Simulation summary

When Pb2CuF6 (Cmcm) is calculated with r2SCAN meta-GGA, the atomic volume is 14.5 Å3/atom. We ran r2SCAN+U on zircon-type yttrium chromate(V) and found that its volumetric strain ΔV/V0 due to filling with Li is 3.1 %, its average Li intercalation voltage is 2.49 V, its mean binding energy of lithium in the interstices is 2.49 eV per atom, its lithium uptake in atoms per formula unit is 0.5 and its decomposition energy after filling with lithium (negative if stable) is 70 meV atom⁻¹. When thallium oxychloride (Pmmn) is calculated with r2SCAN meta-GGA, the exfoliation energy (E_exf) is 3.2 meV Å⁻² and the monolayer electron affinity is 6.43 eV. We ran HSE06 hybrid DFT on ScVBO4 (Pnma) and found that its atomic volume is 9.9 Å3/atom. When ZnBrCl (Pmm2) is calculated with r2SCAN+rVV10, the calculated difference between the minimum direct gap and the fundamental band gap of the freestanding monolayer is 0.17 eV, the IP of the freestanding monolayer is 7.14 eV, the ΔE_vac across an isolated layer is 0.19 eV, the calculated bulk-to-monolayer band-gap widening is 0.53 eV and the net magnetic moment per unit area of a freestanding monolayer is 0 μB per nm². When MnFeF6 (P-421m) is calculated with r2SCAN+U, the atomic volume is 12.8 Å3/atom. When antifluorite potassium hexachloroplatinate(IV) (Fm-3m) (start: r²SCAN) is calculated with GW (G0W0@r2SCAN), the calculated bandgap is 4.16 eV. We ran r2SCAN+rVV10 on Rh2Sb (Fm-3m) and found that its magnetization M is 0.00 μB/atom. We ran DD-r2SCANH with spin-orbit coupling on Sr2ScF7 (P21/c) and found that its calculated bandgap is 12.44 eV. We ran a study of an altermagnet's splitting in HSE06 (with r2SCAN's k-mesh correction) on β-Fe2O(PO4) (remark: from a coarse k-mesh) and found that its HSE06-calculated average altermagnetic (AM) splitting of opposite-spin bands is 0.297 eV. We ran HSE06 hybrid DFT on silver aluminium sulfide (R-3m) and found that its calculated minimum direct band gap is 2.09 eV. When AgAlS2 (I-42d) is measured, the band gap is 3.19 eV (single crystal, 300 K, thermoreflectance). We ran r2SCAN meta-GGA on NbWReC (P4/nmm) and found that its calculated bandgap is 0.00 eV. When ThAu2 (P6/mmm) is calculated with DFT (PBE), the magnetization M is 0.00 μB/atom. When ordered FrI0.6Br0.2Cl0.2 (P4mm) is calculated with r2SCAN+rVV10, the formation energy from the elements is -1.88 eV per atom. We ran AFQMC on cohesion (with the RPA's size correction) on KNa2P (Fm-3m) and found that its AFQMC cohesive energy is 2.04 eV per atom and its fraction of the cohesive energy due to electron correlation is 54 %. We ran DFT (PBE) on Sc2Zr3Si3 (P63/mcm) and found that its atomic volume is 19.1 Å3/atom. When YBiAl2O6 (Pmc21) is calculated with HSE06 hybrid DFT, the calculated bandgap is 4.54 eV. When BaTi(PO4)2 (C2/m) is calculated with r2SCAN meta-GGA, the magnetization M is 0.00 μB/atom. When zinc silicon phosphide (P-4m2) is calculated with HSE06 hybrid DFT, the calculated bandgap is 1.45 eV. Experimentally, ZnSiP2 (chalcopyrite, I-42d) has a band gap of 2.07 eV. We ran DFT (PBE) on HoRhGa2 (Cmcm) and found that its ρ is 9.26 g/cm3, its energy relative to competing phases is 2 meV atom⁻¹ and its DOS at the Fermi level is 0.70 per eV per atom. When Sr2Fe2O5 (Cmmm) is calculated with r2SCAN+U, the ρ is 5.21 g/cm3 and the energy relative to competing phases is 30 meV atom⁻¹. We ran r2SCAN meta-GGA on ScFe4Al8 (I4/mmm) and found that its formation energy from the elements is -0.37 eV per atom. When KLa2Cl5 (I4/mcm) is calculated with HSE06+D3, the formation energy from the elements is -2.34 eV per atom. We ran r2SCAN meta-GGA on NiCoO(PO4) (C2/c) and found that its formation energy from the elements is -1.75 eV per atom.